{"formula": "monoclinic Ga2In3P4Sb", "sg": "#8", "case": "shear strain of +0.75% between the [100] and [010] directions", "xc": "GGA-PBEsol", "remark": "without LO-TO splitting", "top optical phonon [cm-1]": 353}
{"formula": "C4N6", "sg": "Cmce", "case": "at 4 GPa", "xc": "r²SCAN+D3(BJ)", "remark": "without LO-TO splitting", "top optical phonon [cm-1]": 2364}
{"formula": "TiTe2", "sg": "P63mc", "case": "+4.5% biaxial strain in the (0001) plane", "xc": "rVV10", "remark": "without LO-TO splitting", "top optical phonon [cm-1]": 230}
{"formula": "tetragonal PtRuW2", "sg": "#139", "xc": "GGA-PBEsol", "remark": "without LO-TO splitting", "top optical phonon [cm-1]": 233}
{"formula": "ilmenite TiNiO3", "sg": "R-3", "xc": "MACE-MPA-0 (machine-learned potential)", "remark": "not the ground state; without LO-TO splitting", "top optical phonon [cm-1]": 676, "measured": "highest zone-centre phonon = 705 cm⁻¹ (powder, Raman spectroscopy)"}
{"formula": "trigonal Ta2Si", "sg": "#164", "case": "(10-10) plane strained biaxially by -2%", "xc": "GGA-PBEsol", "remark": "without LO-TO splitting", "top optical phonon [cm-1]": 434}
{"formula": "orthorhombic AlYO3", "sg": "#74", "case": "-2% uniaxial strain parallel to [100]", "xc": "r²SCAN", "remark": "without LO-TO splitting", "top optical phonon [cm-1]": 797}
{"formula": "trigonal ThAg2Br6", "sg": "#162", "xc": "BEEF-vdW", "remark": "without LO-TO splitting", "top optical phonon [cm-1]": 170}
{"formula": "cubic ZrAg3KSe4", "sg": "#215", "xc": "r²SCAN", "remark": "without LO-TO splitting", "top optical phonon [cm-1]": 283}
{"formula": "tetragonal TiHfN2S", "sg": "#107", "case": "(001) plane strained biaxially by -1%", "xc": "LC-ωPBE+SOC", "remark": "without LO-TO splitting", "top optical phonon [cm-1]": 726}
{"formula": "orthorhombic Mo4TaNb", "sg": "#65", "case": "shear strain of +4.5% between the [100] and [001] directions", "xc": "r²SCAN", "remark": "without LO-TO splitting", "top optical phonon [cm-1]": 272}
{"formula": "monoclinic Si4Ge3Sn", "sg": "#8", "xc": "PET-OMAD-S (machine-learned potential)", "remark": "without LO-TO splitting", "top optical phonon [cm-1]": 480}
{"formula": "KNaTeBr4Cl2", "sg": "C2", "xc": "HSE12", "remark": "without LO-TO splitting", "top optical phonon [cm-1]": 257}
{"formula": "tetragonal InNiYSi2", "sg": "#119", "xc": "HSE", "remark": "without LO-TO splitting", "top optical phonon [cm-1]": 470}
{"formula": "tetragonal BeCdZnMgSe4", "sg": "#82", "xc": "HSE", "remark": "without LO-TO splitting", "top optical phonon [cm-1]": 473}
{"formula": "tetragonal Ga4AuRu2", "sg": "#139", "xc": "GGA-PBEsol", "remark": "without LO-TO splitting", "top optical phonon [cm-1]": 250}
{"formula": "tetragonal HgBa3N2O", "sg": "#123", "xc": "r²SCAN", "remark": "without LO-TO splitting", "top optical phonon [cm-1]": 573}
{"formula": "TiTaNb2", "sg": "Pmmm", "xc": "GGA-PBEsol", "remark": "without LO-TO splitting", "top optical phonon [cm-1]": 224}
{"formula": "hexagonal CsBrF2", "sg": "#194", "xc": "HSE", "remark": "without LO-TO splitting", "top optical phonon [cm-1]": 504}
{"formula": "monoclinic Tl2YLaS4", "sg": "#10", "xc": "r²SCAN", "remark": "without LO-TO splitting", "top optical phonon [cm-1]": 265}
{"formula": "tetragonal SnAg4Sb", "sg": "#123", "case": "(110) in-plane biaxial strain of +1.5%, no out-of-plane cell relaxation", "xc": "r²SCAN", "remark": "without LO-TO splitting", "top optical phonon [cm-1]": 135}
{"formula": "monoclinic Zn8Pt2NbTa", "sg": "#12", "xc": "GGA-PBEsol", "remark": "without LO-TO splitting", "top optical phonon [cm-1]": 241}
{"formula": "orthorhombic VClBr3", "sg": "#31", "case": "at 4 GPa", "xc": "r²SCAN+D3(BJ)", "remark": "without LO-TO splitting", "top optical phonon [cm-1]": 482}
{"formula": "tetragonal Hf2SiGeO8", "sg": "#119", "xc": "r²SCAN", "remark": "without LO-TO splitting", "top optical phonon [cm-1]": 988}